At the GW (G0W0 from PBE) level, B1 AlN shows a calculated direct band gap of 7.135 eV. In the lab, AlN (F-43m) shows a smallest direct gap of 5.93 eV (film, spectroscopic ellipsometry). At the DFT (PBEsol) level, BIn2N3 (#156) shows an atomic volume of 12.2 A^3/atom. At the bond-order (force field) level, ordered Cd0.5Zn0.5Te (#156) ((0001) plane strained biaxially by -0.5%) shows a softest optical mode frequency at q = 0 (negative if unstable) of 62.01 cm-1. At the PBE+D3(BJ) level, ordered GaTe0.25Se0.25S0.5 (#156) shows a calculated direct band gap of 0.229 eV.